{"formula": "ZrSSe", "case": "two-dimensional (2D) nanosheet, biaxially strained in plane by +1%", "xc": "HSE06", "remark": "doubtful", "electron affinity [eV]": 4.82}
{"formula": "fcc Fe", "sg": "Fm-3m", "xc": "PBE", "remark": "not the ground state", "net magnetic moment [μB/atom]": 1.12, "experiment": "Fe (fcc, Fm-3m): saturation moment per atom 2.5 μB (film, metastable fcc, epitaxial, high-spin, lattice constant 3.65 A)"}
{"formula": "L12 YIn3", "xc": "PBEsol", "density of states within about 0.2 eV of the Fermi level [states/eV per atom]": 0.465, "shear modulus (Hill average) [GPa]": 30.44, "Young's modulus (Hill average) [GPa]": 78.80, "elastic constant C11 [GPa]": 102.0, "elastic constant C12 [GPa]": 44.76, "elastic constant C44 [GPa]": 31.74}
{"formula": "Pd2Ni6GeSi3", "sg": "Pm", "xc": "SevenNet-l3i5 (machine-learned potential)", "lowest optical phonon at the zone centre (negative if imaginary) [cm⁻¹]": 73.64}
{"formula": "Sb2RuAlO6", "sg": "C2/m", "xc": "PET-OMat-S (machine-learned potential)", "remark": "without LO-TO splitting", "highest zone-center phonon frequency [cm-1]": 715}
{"formula": "WMoS4", "sg": "P-6m2", "case": "under uniaxial strain of +2.4% in the [11-20] direction", "xc": "PBE+D3(BJ)", "calculated band gap [eV]": 0.80, "experiment": "unstrained WMoS4 (alloy, P63/mmc): band gap 1.4 eV (photoluminescence at ambient conditions)"}
{"formula": "MnNbGe2", "sg": "P21", "xc": "PET-OMat-S (machine-learned potential)", "formation energy [eV/atom]": -0.19}
{"formula": "In2NAs", "sg": "P3m1", "xc": "LDA", "density of states within about 0.2 eV of the Fermi level [states/eV per atom]": 0.200}
{"formula": "cinnabar-type HgSe", "xc": "PBEsol", "density [g/cm³]": 9.199, "mean distance to the nearest neighbour [Å]": 2.558, "lattice constant a [Å]": 4.246, "lattice constant c [Å]": 9.698, "mean distance from the Se site to its 4 nearest neighbours [Å]": 2.770, "experiment": "HgSe (zincblende, F-43m): density 8.24 g/cm³"}
{"formula": "FePt2", "sg": "P-3m1", "case": "keeping the FeCo2 lattice", "xc": "PBE", "mean distance to the nearest neighbour [Å]": 2.442, "mean distance from the Pt site to its 12 nearest neighbours [Å]": 2.533}
{"formula": "stannite Cu2HgGeS4", "sg": "I-42m", "case": "+2.25% biaxial strain in the (001) plane, other dimensions held", "xc": "HSE03", "calculated smallest direct gap [eV]": 0.714, "experiment": "unstrained Cu2HgGeS4 (high-temperature orthorhombic, Pmn21): band gap 1.6 eV"}
{"formula": "Ga2Si2O7", "sg": "Fd-3m", "case": "at 6 GPa", "xc": "PBE", "hole mass (harmonic mean over directions) [m_e]": 1.457}
{"formula": "MgZnSiO4", "sg": "C2/m", "case": "under uniaxial strain of -2% in the [010] direction", "xc": "HSE06@PBE", "calculated smallest direct gap [eV]": 5.367}
{"formula": "Tl8C4Te2SeS", "sg": "R3m", "xc": "r2SCAN", "volume [Å³/atom]": 25.7}
{"formula": "SrFeB3O7", "sg": "Cmme", "xc": "PBE+U", "lattice constant a [Å]": 8.182, "lattice constant b [Å]": 12.02, "lattice constant c [Å]": 4.634}
{"formula": "WC-type MoN", "sg": "P-6m2", "case": "+1% uniaxial strain along [1-100]", "xc": "r2SCAN", "remark": "without LO-TO splitting", "highest zone-center phonon frequency [cm-1]": 493}